DFT results

Crystal	Space group	Case	observed	Theory	Volume per atom [Å³/atom]
HgO2Rb2	I4/mmm, no. 139	-	volume = 24.20 Å³/atom (diffraction)	PET-OMAD-S (machine-learned potential)	23.9
HfTiC	R3m	-	-	r2SCAN	14.7
hcp Re	P6_3/mmc, no. 194	6 GPa	Re (P63/mmc) at ambient pressure: volume = 14.71 Å³/atom (diffraction)	LAK	14.8
OsAl2	I4/mmm	-	-	SevenNet-l3i5 (machine-learned potential)	14.1